First-principles data

1. Cs2AgCoF6 (Fm-3m): DFT (PBEsol) unit-cell parameter a 8.666 Å, density ρ 5.578 g/cm³, mean distance to the closest neighbouring atom 2.216 Å
2. BaCaTi2O6 (P4/mmm), +6.75% shear strain between [110] and [001]: DFT (PBEsol) hole conductivity effective mass (directional harmonic mean) 1.145 m_e, energy relative to the unstrained structure 16.34 meV/atom, shearing stress (τ) 6.610 GPa
3. W4SSe7 (Pm), +3.6% shear strain between [010] and [001]: DFT-LDA (remark: doubtful) conduction-band effective mass 0.45 m_e
4. ZrSiS (P4/nmm): revPBE (remark: without LO-TO splitting) highest-frequency Γ mode without LO–TO splitting 345 cm⁻¹ [measured: highest zone-centre phonon 347 cm⁻¹ (tetragonal PbFCl-type, single crystal, 300 K, Raman spectroscopy)]